Calculated properties

| Crystal | Symmetry | System | Theory | Ionization energy [eV] | experiment |
|---|---|---|---|---|---|
| matlockite-type BaFCl | P4/nmm | (100) surface, 10.9 Å film | PBE0@PBE | 7.4 | - |
| ordered GeS0.5Se0.5 | P2_1/m, #11 | isolated sheet, layer number N = 1 | PW91 | 4.7 | GeS0.5Se0.5 (alloy, Pnma): ionisation energy 5.6 eV (XPS) |
| SnSb2Te4 | R-3m | sheet, 1 layer | DFT (LDA) | 5.0 | - |
| zinc-blende SiGe | F-43m | (110) surface, 3.9 Å film, hydrogen-capped | r2SCAN+rVV10 | 5.2 | - |
| KO3Cl phase II | R3m, #160 | (11-20) slab, thickness t = 11.4 Å | DFT-r2SCAN | 6.7 | - |
| ordered GaAs0.8Sb0.2 | Imm2, #44 | (100) slab, thickness t = 4.1 Å | PBE0@PBE | 5.9 | - |
| MgZn3S4 | Pmn21 | (100) surface, 9.6 Å film | HSE06@PBE | 6.9 | - |
| MoSSe | Imm2 | sheet, 1 layer | vdW-DF2 | 5.8 | - |
| α-WO3 | P4/ncc, #130 | (100) slab, thickness t = 7.9 Å | DFT-r2SCAN | 8.9 | - |
| w-BN | - | (10-10) slab, thickness t = 8.9 Å | DFT (LDA) | 6.7 | - |
| CdTeMoO6 | P-42_1m, #113 | isolated sheet, 2 monolayers | DFT-PBE | 8.0 | - |
| NbNO | I4_1md, #109 | (110) slab, thickness t = 5.6 Å | DFT-PBEsol | 6.4 | - |
| paraguanajuatite (Bi2Se3) | - | isolated sheet, layer number N = 1 | PBE+D3 | 5.9 | - |
| In3P2As | P3m1 | (11-20) surface, 4.2 Å film | DFT-HSE06 | 5.6 | - |
| CaCN2 | R-3m, #166 | (11-20) slab, thickness t = 5.6 Å | DFT-r2SCAN | 4.2 | - |
| zinc-blende CdSe | F-43m, #216 | (110) slab, thickness t = 11.0 Å | PBE+D3(BJ) | 5.7 | CdSe (phase not stated): ionisation energy 6.62 eV (single crystal, (110) face, 1x1 surface) |